Calculated properties

We ran DFT (r2SCAN) on Ba2Sr2Ca3 (P-1) and found that its V/N is 53 Å^3/atom.

When As₂Ga₂K₃ (Immm) is calculated with r2SCAN+rVV10, the V/N is 29 Å^3/atom.

We ran DFT (r2SCAN) on CoFeRh₂ (I-4m2) and found that its V/N is 13 Å^3/atom.

When BaI₈Na₆ (Fm-3m) is calculated with r2SCAN+rVV10, the V/N is 36 Å^3/atom.

We ran DFT (r2SCAN) on ClMg₂N (R-3m) and found that its V/N is 14 Å^3/atom.

When KNaVO3 (C2/c) is calculated with r2SCAN+U, the V/N is 14 Å^3/atom.

When As₁₂Fe₄Mg (Im-3) is calculated with DFT (r2SCAN), the V/N is 17 Å^3/atom.

When Mg3SnBr8 (R-3m) is calculated with r2SCAN+rVV10, the V/N is 29 Å^3/atom.

We ran DFT (r2SCAN) on La₄O₁₂Ti₃ (P-1) and found that its V/N is 13 Å^3/atom. When La4O12Ti3 (R-3) is measured, the volume is 12.33 Å³/atom (diffraction).

We ran r2SCAN+rVV10 on Br₆MgTbTl (P-31c) and found that its V/N is 34 Å^3/atom.

We ran DFT (r2SCAN) on CuGeZr₄ (I422) and found that its V/N is 20 Å^3/atom.

When AuBr₆Se₂ (P-1) is calculated with r2SCAN+rVV10, the V/N is 31 Å^3/atom.

We ran DFT (r2SCAN) on Mg₇Sc₆ (R-3m) and found that its V/N is 24 Å^3/atom.

We ran DFT (r2SCAN) on NaNi₄P₃ (P4/mmm) and found that its V/N is 13 Å^3/atom.

We ran r2SCAN+rVV10 on LaSe₄Th₃ (Cmmm) and found that its V/N is 26 Å^3/atom.

We ran DFT (r2SCAN) on Ir₄Sc₅Zn (P4/mmm) and found that its V/N is 17 Å^3/atom.

When Ba₂InLaO₅ (Cmc2₁) is calculated with DFT (r2SCAN), the V/N is 18 Å^3/atom.

We ran DFT (r2SCAN) on TiFeSi (P-62m) and found that its V/N is 13 Å^3/atom. As measured, TiFeSi (Ima2) has a volume of 13.23 Å³/atom (diffraction).

We ran DFT (r2SCAN) on LaLi₂O₄Tl (I-42m) and found that its V/N is 13 Å^3/atom.

We ran r2SCAN+rVV10 on C₁₃H₁₁Cl₃O₂S₄Zn (P-1) and found that its V/N is 13 Å^3/atom.

When Al₂EuGe₂ (P-3m1) is calculated with DFT (r2SCAN), the V/N is 22 Å^3/atom. Experiment gives it a volume of 22.51 Å³/atom (293 K, diffraction).

We ran DFT (r2SCAN) on Ag₂BaGaS₄ (I222) and found that its V/N is 23 Å^3/atom.

When Cs3RbCd2Ge2 (Pm) is calculated with DFT (r2SCAN), the V/N is 41 Å^3/atom.

We ran DFT (r2SCAN) on Hf₄MnSb₂Zr (I4/mcm) and found that its V/N is 21 Å^3/atom.